- 4H-carborundum, N_C (site 2 of 2), 1 out of 16: LDA (remark: doubtful) total spin magnetic moment of the cell 0.125 Bohr magnetons, largest on-site spin moment 0.007 Bohr magnetons
- Ti2PtNiSi2 in Pmn21: r²SCAN ΔE_f -1.0 eV atom⁻¹
- anticotunnite dicesium selenide, V_Cs^{×} (3-fold site), 24 atoms per supercell: HSE06 calculated largest energy gap near the Fermi level 2.569 eV, calculated highest occupied to lowest unoccupied eigenvalue gap 0.213 eV, total spin magnetic moment of the cell 1 Bohr magnetons, largest on-site spin moment 0.095 Bohr magnetons
- BiSbSeTe2 in R3m: r2SCAN+rVV10 effective mass of electrons 0.13 mₑ
- Na2Au in I4/mcm, (101) surface, 6.5 Å film: LDA near-Fermi-level density of states (DOS, window half-width ≈ 0.2 eV) 0.323 states/eV per atom
- ordered Ge0.25Si0.75 in P-6m2, P_Si (site 3 of 3), 1.85% P substitution: PBEsol calculated highest occupied to lowest unoccupied eigenvalue gap 0.000 eV
- HfCo2 in Fd-3m: PBEsol (remark: doubtful) spin polarization near E_F -30.25 %
- SnSTe, nanosheet: LDA (remark: doubtful) near-Fermi-level density of states (DOS, window half-width ≈ 0.4 eV) 0.377 states/eV per atom
- demicheleite-(Br) (bismuth thiobromide), Ge_Bi, 1 out of 8: r2SCAN+D3(BJ) a-axis lattice constant 8.236 Å, lattice parameter b 4.030 Å, c 9.868 Å, average distance from the dopant site to its 5 nearest neighbors 2.686 Å, change in cell volume per atom -0.568 %
- Mg2ZnO3 in P-3m1: PBE calculated min. direct gap 3.225 eV
- 3R-WS2 in R3m, sheet, 3 layers: PBE (remark: doubtful) E_vac − E_VBM 5.2 eV; vs experiment: WS2 (R3m): ionisation energy = 5.74 eV (film, 1 layer)
- alpha-gallium germanium telluride, nanosheet, 1-layer slab: LDA electron affinity χ 4.5 eV
- MgScGaO4 in Imma, neutral O vacancy (next to 2 Ga, 1 Mg and 1 Sc), 28-atom cell, from the pure elements: r²SCAN E_form 6.0 eV
- Ge3Si6C in Cm: PET-OMat-S (machine-learned potential) ΔE_f 0.2 eV atom⁻¹
- Hf2Mn in Fd-3m, Mg_Mn, 1 out of 8: PBEsol substitution energy E_sub 1.7 eV
- MgScPtSi in P63mc, (10-10) surface plane, 11.2 Å thick: PBEsol E_vac − E_F 3.3 eV